AuGaS$_2$ (No. 84), constrained to the AuAlS$_2$ lattice; DD-RSH-CAM; calculated E$_{gap}$ 4.60 eV
LaAgMgAl4 (P4/mmm); LDA; volume per atom 20.3 A^3/atom
scheelite-type CaWO$_4$, strained +2.25% in shear between [110] and [001]; PET-MAD-S 1.6 (machine-learned potential); min. optical phonon freq. at Γ (imag. as negative) 86.02 1/cm
SrMg$_2$TeO$_6$ (No. 148), at 10 GPa; r2SCAN; unit-cell parameter a 5.442 Å; unit cell dimension c 13.91 Å; density 5.026 g/cm^3; mean nearest-neighbour (NN) spacing 1.966 Å; smallest first-neighbour distance of strontium 2.412 Å; distance from Sr to its farthest first-shell neighbor 2.412 Å
rhombohedral KNbO$_3$, +0.75% [1$\bar{1}$00] uniaxial strain; PBEsol (remark: doubtful: the cells may differ in a second way, such as a distortion that only some of them made, so their differences needn't come from the stated change); strain-induced change in total energy 0.099 meV per atom; σ (uniaxial, tension positive) 0.529 GPa
high-pressure clinoenstatite (MgSiO3) (C2/c); HSE06; calculated E$_{gap}$ 6.66 eV [observed: MgSiO3 (enstatite, Pbca): band gap 8.8 eV (300 K, normal-incidence specular reflectance)]
SrCa$_3$Rh$_4$Sn$_4$ (No. 107); r2SCAN; DOS within ~0.4 eV of E$_F$ 0.639 states/eV per atom; highest zone-center phonon frequency of the computed cell 203.1 1/cm; energy of mixing ΔE$_{mix}$ (reference states: SrRhSn and CaRhSn, both in space group P4/nmm) 4.932 meV per atom
chalcopyrite BeGeN$_2$, under biaxial strain of +1.6% in the (100) plane, other dimensions fixed; DSH; calculated E$_{gap}$ 4.90 eV [observed: unstrained BeGeN2 (Pmc21): band gap 4.9 eV (powder, diffuse reflectance)]
ordered Cd$_{0.5}$Mg$_{0.5}$O (No. 194); PBEsol; formation energy -1.23 eV/atom
ordered Mg$_{0.5}$Zn$_{0.5}$S (No. 156); PBEsol; calculated E$_{gap}$ 2.39 eV
ZrGeO$_4$ (No. 65), -1.5% equibiaxial strain in (001); HSE06; calculated minimum direct band gap 3.142 eV
gamma-Ge3N4 (Fd-3m), at 2.5 GPa; LDA; mean electronic dielectric constant ε$_∞$ 6.793; isotropically averaged refractive index n(λ → ∞) 2.606; birefringence n$_∥$ − n$_⊥$ relative to the optic axis 0.000 [observed: Ge3N4 (Fd-3m) at ambient pressure: refractive index 2.4 (Brillouin scattering combined with laser ultrasonics)]
PtMn (P4/mmm), +2.25% biaxial strain in the (110) plane; PBEsol+SOC; net magnetic moment μ 0.00 μB per atom
HfTaNbIr (No. 216); r2SCAN; volume per atom 17.3 A^3/atom
Sr3Ti2HfO9 (P-3m1); MACE-MPA-0 (machine-learned potential); min. optical phonon freq. at Γ (imag. as negative) -46.15 1/cm
GeGa2O4 (Ama2), +2% biaxial strain in the (010) plane, other dimensions held; PBEsol; calculated minimum direct band gap 3.284 eV